## CdNaCsSe2 (#119)
PBEsol results
computed Eg: 1.26 eV

## BiMgCa (#139)
HSE12+SOC results
computed Eg: 0.00 eV

## La2O2Te (#164)
HSE06 results
computed Eg: 2.02 eV

## Zn3HgSe4 (#215)
DD-r2SCANH+SOC results
computed Eg: 1.67 eV

## Al2CuLiSe4 (#82)
r2SCAN results
computed Eg: 2.23 eV

## Mg3BN3 (P63/mmc), +3% uniaxial strain along [1-100]
PBEsol results
computed Eg: 1.09 eV

## RuTa3 (#223)
HSE06 results
computed Eg: 0.00 eV

## cubic CdF2
optB88-vdW results
computed Eg: 2.89 eV
experiment: band gap 7.8 eV (an indirect gap, at an unstated temperature)

## ZnMg3Se4 (#65)
TPSSh results
computed Eg: 1.22 eV

## Ruddlesden-Popper ZrBa2O4
HSE06 results
computed Eg: 4.62 eV

## Cd4MgSe5 (#160), +2.4% biaxial strain in (0001), no Poisson relaxation
HSE06 results
computed Eg: 1.61 eV

## kesterite ZnAg2SiSe4
rMS-RPBEl results
computed Eg: 1.13 eV

## Al3TaTi2 (#47)
HSE06 results
computed Eg: 0.00 eV

## InGaSTe2 (Cc)
HSE06 results
computed Eg: 2.14 eV

## Ga2SeTe2 (#9), -1.5% biaxial strain in (010), no Poisson relaxation
HSE06 results
computed Eg: 1.90 eV
experiment: unstrained Ga2SeTe2 (defect zincblende with ordered vacancy planes, F-43m): band gap 1.22 eV (optical transmission and reflectance)

## NiV5 (#2)
GAM results
computed Eg: 0.00 eV

## Ag2HgSnS2Se2 (Fmm2), +1.2% biaxial strain in the (001) plane
HSE06 results
computed Eg: 0.64 eV

## MnCoTe (F-43m), -3% uniaxial strain along [111]
HSE06 results
computed Eg: 0.00 eV

## Ba3CaSe4 (Cmmm)
PBEsol results
computed Eg: 1.73 eV

## Pt2SrBaGe6 (#38), -0.5% axial strain in the [001] direction
r2SCAN results
computed Eg: 0.00 eV

## MgTl2SiS4 (#121), using the K2MgSiS4 cell parameters
HSE06 results
computed Eg: 1.45 eV

## Sb2Se2S (#12)
GW (G0W0@r2SCAN) results
computed Eg: 0.25 eV
experiment: Sb2Se2S (alloy, Pnma): band gap 1.25 eV (nanostructure, optical absorption)

## AuCa2O2Br (#166), -4.5% biaxial strain in (0001), no Poisson relaxation
DD-RSH-CAM results
computed Eg: 4.69 eV

## CdLi2SiSe2STe (#8), +2.4% biaxial strain in (001), no Poisson relaxation
GLLB-SC results
computed Eg: 2.62 eV

## CV2 (#164), +3% axial strain in the [0001] direction
HSE12 results
computed Eg: 0.00 eV
experiment: unstrained VC0.5 (alloy, orthorhombic, Pbcn): band gap 0 eV (a metal, no gap)

## La6Te4SO (#12), pressure: 4 GPa
HSE06 results
computed Eg: 0.00 eV

## SrAl5 (F-43m), on the lattice of SrMg5
PBEsol results
computed Eg: 0.00 eV

## ZnPbSe2 (#186)
HISS results
computed Eg: 1.57 eV

## ZnBaBO3F (#174)
HSE06 results
computed Eg: 5.47 eV
experiment: optical gap 5.56 eV (UV cut-off)

## Ag7Ir (#225), +3% biaxial strain in (001), no Poisson relaxation
HSE06 results
computed Eg: 0.00 eV

## WY6O12 (#148)
DD-RSH-CAM results
computed Eg: 6.00 eV

## SnGaAg2Sr (#107)
PBEsol results
computed Eg: 0.00 eV